First-principles data

Within PBE+D3(BJ), monoclinic PdBr2 (space group C2/c) (+2.4% shear strain between [001] and [010]) (remark: without LO-TO splitting) is found to have a highest zone-center phonon of 260 cm⁻¹.
Within DFT (LDA), cubic NiCu (space group Pm-3m) (remark: without LO-TO splitting) is found to have a highest zone-center phonon of 284 cm⁻¹.
Within MACE-MPA-0 (machine-learned potential), rhombohedral PdPt3 (space group R-3m) (remark: without LO-TO splitting) is found to have a highest zone-center phonon of 195 cm⁻¹.
Within PET-OMat-S (machine-learned potential), MnSnO3 (space group R3c) (remark: without LO-TO splitting) is found to have a highest zone-center phonon of 628 cm⁻¹.
Within SevenNet-l3i5 (machine-learned potential), rhombohedral Ru4GeC3 (space group R3m) (remark: without LO-TO splitting) is found to have a highest zone-center phonon of 654 cm⁻¹.
Within PET-MAD-S 1.6 (machine-learned potential), hexagonal LaIr3Si2 (space group P6/mmm) (on the lattice of LaIr3Ge2) (remark: without LO-TO splitting) is found to have a highest zone-center phonon of 328 cm⁻¹.
Within SevenNet-0 (machine-learned potential), tetragonal Bi2CrIrO6 (space group P4mm) (remark: without LO-TO splitting) is found to have a highest zone-center phonon of 573 cm⁻¹.
A sheet of MoS2 was studied in DFT (LDA) (remark: without LO-TO splitting), where its highest zone-center phonon equals 478 cm⁻¹.
orthorhombic PbMoO5 (space group Amm2) was studied in DFT-PBEsol (remark: without LO-TO splitting), where its highest zone-center phonon equals 906 cm⁻¹.
Within GFN1-xTB (tight binding), Al4PAs3 (space group I-42m) (remark: without LO-TO splitting) is found to have a highest zone-center phonon of 396 cm⁻¹.
Within PET-OMAD-S+D3(BJ) (machine-learned potential), hexagonal ordered W0.5Mo0.5S2 (space group P-6m2) (-1% uniaxial strain along [11-20]) (remark: without LO-TO splitting) is found to have a highest zone-center phonon of 471 cm⁻¹.
tetragonal ordered Sn0.5Si0.5O2 (space group I-4m2) was studied in DFT (LDA) (remark: without LO-TO splitting), where its highest zone-center phonon equals 854 cm⁻¹.
tetragonal BaMgHfZrO6 (space group I-4) was studied in MACE-MPA-0 (machine-learned potential) (remark: without LO-TO splitting), where its highest zone-center phonon equals 768 cm⁻¹.
Within DFT-PBEsol, rhombohedral InBN2 (space group R-3m) (remark: without LO-TO splitting) is found to have a highest zone-center phonon of 637 cm⁻¹.
tetragonal ordered Na0.8Li0.2Br (space group I4/mmm) (+1% uniaxial strain along [001]) was studied in DFT-PBE (remark: without LO-TO splitting), where its highest zone-center phonon equals 218 cm⁻¹.
C40 CrSi2 (space group P6222) (at 1.5 GPa) was studied in DFT-r2SCAN (remark: without LO-TO splitting), where its highest zone-center phonon equals 496 cm⁻¹. When CrSi2 (P6422) at ambient pressure is measured, the highest zone-centre phonon is 456 cm⁻¹ (single crystal, 295 K, circularly polarised Raman).
monoclinic Sb4PO4I (space group C2/m) was studied in MACE-MPA-0 (machine-learned potential) (remark: without LO-TO splitting), where its highest zone-center phonon equals 507 cm⁻¹.
A sheet of BSb was studied in DFT-r2SCAN (remark: without LO-TO splitting), where its highest zone-center phonon equals 736 cm⁻¹.
rhombohedral In3Al2NSb4 (space group R3m) was studied in DFT-PBE (remark: without LO-TO splitting), where its highest zone-center phonon equals 483 cm⁻¹.
Within PET-OMat-S (machine-learned potential), orthorhombic NbWCN (space group Pmm2) (-3% biaxial strain in the (010) plane) (remark: without LO-TO splitting) is found to have a highest zone-center phonon of 706 cm⁻¹.
rhombohedral PtNi3Zn4 (space group R3) was studied in PET-OMat-S (machine-learned potential) (remark: without LO-TO splitting), where its highest zone-center phonon equals 254 cm⁻¹.
Within GFN1-xTB (tight binding), Sn7C (space group P-43m) (-4.5% biaxial strain in the (001) plane) (remark: without LO-TO splitting) is found to have a highest zone-center phonon of 524 cm⁻¹.
Within SevenNet-0 (machine-learned potential), orthorhombic ordered SrHf0.5Ti0.5O3 (space group Pmm2) (remark: without LO-TO splitting) is found to have a highest zone-center phonon of 744 cm⁻¹.
Within PET-OMat-S (machine-learned potential), cubic CoGe2TeO6 (space group Fm-3m) (remark: without LO-TO splitting) is found to have a highest zone-center phonon of 744 cm⁻¹.
Within PET-OMAD-S+D3(BJ) (machine-learned potential), InB7N8 (space group Amm2) (remark: without LO-TO splitting) is found to have a highest zone-center phonon of 1644 cm⁻¹.
Within PET-OMat-S (machine-learned potential), a sheet of Ga2SeTe2 (on the lattice of Sc2SeTe2) (remark: without LO-TO splitting) is found to have a highest zone-center phonon of 165 cm⁻¹.
rhombohedral HfTaC (space group R3m) was studied in SevenNet-0 (machine-learned potential) (remark: without LO-TO splitting), where its highest zone-center phonon equals 573 cm⁻¹.
Within PET-OMat-S (machine-learned potential), cubic NaCu2 (space group Fd-3m) (remark: without LO-TO splitting) is found to have a highest zone-center phonon of 237 cm⁻¹.
CdZnSeTe (space group R3m) was studied in DFT-PBEsol (remark: without LO-TO splitting), where its highest zone-center phonon equals 207 cm⁻¹.
Within DFT (LDA), CuAlCl2Br2 (space group Cm) (remark: without LO-TO splitting) is found to have a highest zone-center phonon of 373 cm⁻¹.
rhombohedral B2NP (space group R3m) was studied in PET-MAD-S 1.6 (machine-learned potential) (remark: without LO-TO splitting), where its highest zone-center phonon equals 1010 cm⁻¹.
Within DFT (LDA), rock-salt PbSe (space group Fm-3m) (-0.8% uniaxial strain along [110]) (remark: without LO-TO splitting) is found to have a highest zone-center phonon of 41 cm⁻¹. Experiment gives unstrained PbSe (NaCl type, Fm-3m) a zone-centre TO phonon of 44 cm⁻¹ (77 K).